DFT-r2SCAN predicts that L12 FePt3 (under biaxial strain of +0.8% in the (001) plane) (remark: not the ground state) has a magnetization M of 1.25 μB/atom. As measured, unstrained FePt3 (disordered, Fm-3m) has a saturation moment per atom of 1 μB (disordered by plastic deformation, 24.9 at.% Fe).
rev-vdW-DF2 predicts that SrRhAs (P213) has a DOS within ~0.4 eV of EF of 0.337 states/eV per atom.
DFT-PBEsol gives Co2NiPd2Al5 (P-1) a mean atomic volume of 12.5 Å3/atom.
RS-DDH gives CO2 (P42/mnm) (started as P41212) a calculated band gap of 11.57 eV.
DFT-r2SCAN predicts that TaCu2 (Cmcm) has a theoretical density of 12.35 g/cm³, an average nearest-neighbour interatomic distance of 2.619 Å, a lattice parameter along the a axis of 3.884 Å, a lattice constant b of 11.35 Å, a unit-cell parameter c of 3.756 Å and an average nearest-neighbor distance at the 12-coordinate Cu site of 2.686 Å.
r2SCAN+D3(BJ) predicts that C5H4N2O3S2 (P-1) (remark: without LO-TO splitting) has a highest optical phonon frequency at Γ of 3560 cm⁻¹.
r2SCAN+rVV10 predicts that Ba6MgPbO2 (Fm-3m) (under biaxial strain of -1% in the (001) plane) has a DOS within ~0.2 eV of EF of 0.862 states/eV per atom, a total energy per atom referenced to zero strain of 1.173 meV/atom and a mean in-plane stress σ∥ (positive = tensile) of -0.602 GPa.
DFT-HSE06 gives SiO2 (P212121) (under biaxial strain of -1% in the (001) plane) a calculated band gap of 7.44 eV. When unstrained SiO2 (phase not stated) is measured, the band gap is 9.0 eV (300 K).
r2SCAN+D3(BJ) gives CBr4 (I-42m) a mean atomic volume of 29.9 Å3/atom. As measured, CBr4 (C2/c) has a volume of 31.88 Å³/atom (diffraction).
DFT-PBEsol predicts that Ca2AuO2Cl (R-3m) (under biaxial strain of +2% in the (0001) plane) has a total energy per atom referenced to zero strain of 5.288 meV/atom and a mean in-plane stress σ∥ (positive = tensile) of 2.398 GPa.
DFT-PBEsol gives NaBrF2 (R-3m) (under biaxial strain of -3.6% in the (0001) plane) a mean atomic volume of 17.3 Å3/atom.
DFT-HSE06 gives ZrNiSi (P-62m) (remark: doubtful: it includes the strain energy of another functional's geometry) an E_f of -0.89 eV per atom.